Computed values

Co2SiGe3 (space group Pn-3m, no. 224) by DFT-LDA -> E_f -0.31 eV per atom
BeZnS2 (space group I-42d, no. 122) by SG4 -> E_f -0.87 eV per atom
V2CIn (space group P63/mmc, no. 194) by DFT-LDA (remark: doubtful: it includes the strain energy of another functional's geometry) -> E_f -0.44 eV per atom
K2ThSnSeS3 (space group Pm, no. 6) by LAK (remark: doubtful: it includes the strain energy of another functional's geometry) -> E_f -1.59 eV per atom
Li2BaCaSbAs (space group C2/m, no. 12) by DFT-LDA (remark: doubtful: it includes the strain energy of another functional's geometry) -> E_f -1.02 eV per atom
ZrSn2S6 (space group R-3) by vdW-DF3-opt2 -> E_f -0.84 eV per atom
Mo2NbIr (space group P42/mmc, no. 131) by HSE (remark: doubtful: it includes the strain energy of another functional's geometry) -> E_f -0.20 eV per atom
Hf6Te3Se (space group Amm2, no. 38) by rVV10 -> E_f -0.61 eV per atom
SrO (space group P63/mmc, no. 194), initialized in the wurtzite phase by MACE-MPA-0 (machine-learned potential) -> E_f -2.81 eV per atom; vs expt.: SrO (NaCl type, Fm-3m): formation enthalpy = -592 kJ/mol (298 K)
Na3In3Se4S2 (space group C2/m, no. 12) by SOGGA11 -> E_f -0.78 eV per atom
Ta2TiSiC4 (space group P3m1, no. 156) by RPA@r2SCAN -> E_f -0.05 eV per atom
Mg2Pd2Al (space group Immm, no. 71) by optB88-vdW (remark: doubtful: it includes the strain energy of another functional's geometry) -> E_f -0.68 eV per atom
Y4ScAl5 (space group P4/mmm, no. 123) by r²SCAN -> E_f -0.46 eV per atom
Lu2Rh3Ge (space group R-3m) by r²SCAN -> E_f -0.96 eV per atom
Cd2HgS2Te (space group Imm2, no. 44) by PET-OMat-S (machine-learned potential) -> E_f -0.42 eV per atom
Al4P2AsSb (space group P3m1, no. 156) by DFT-LDA -> E_f -0.41 eV per atom
Ag3AuSe2 (space group R-3m, no. 166) by GGA-PBEsol -> E_f 0.13 eV per atom; vs expt.: Ag3AuSe2 (I4132): formation enthalpy = -77.17 kJ/mol (powder, 298.15 K, EMF of solid-state galvanic cells)
AgSc2Au (space group Fm-3m, no. 225) by GGA-PBEsol -> E_f -0.58 eV per atom
Zr2Nb2CoIrSi4 (space group C222, no. 21) by DFT-LDA (remark: doubtful: it includes the strain energy of another functional's geometry) -> E_f -0.53 eV per atom
Sc2GaAl2N5 (space group R-3m, no. 166) by GGA-PBEsol -> E_f -1.34 eV per atom
MoW5Co2 (space group P-4m2, no. 115) by r²SCAN -> E_f 0.17 eV per atom
ScZr5 (space group P-62m) by HSE -> E_f -0.03 eV per atom
In2PbBr6 (space group R3, no. 146) by DFT-LDA -> E_f -1.04 eV per atom
KYSe2 (space group P-3m1) by SCAN (remark: doubtful: it includes the strain energy of another functional's geometry) -> E_f -2.00 eV per atom
Rb2PdS2 (space group Immm, no. 71) by r²SCAN -> E_f -1.08 eV per atom
NaAg2TiF7 (space group Cm) by PET-MAD-S 1.6+D3(BJ) (machine-learned potential) -> E_f -2.65 eV per atom
Rb3LuBrCl5 (space group P1, no. 1) by r2SCAN+D4 (remark: doubtful: it includes the strain energy of another functional's geometry) -> E_f -2.42 eV per atom
HfV2N3 (space group P-6m2, no. 187) by BEEF-vdW -> E_f -1.08 eV per atom
CdHg3SSeTe2 (space group Cm, no. 8) by GGA-PBEsol -> E_f -0.23 eV per atom
Ga2Al3PAs4 (space group R3m, no. 160) by HSE -> E_f -0.58 eV per atom
NbCo2Pt (space group Fm-3m, no. 225) by HSE -> E_f -0.45 eV per atom
Ga2Al2Sb3As (space group Pmm2) by r²SCAN -> E_f -0.29 eV per atom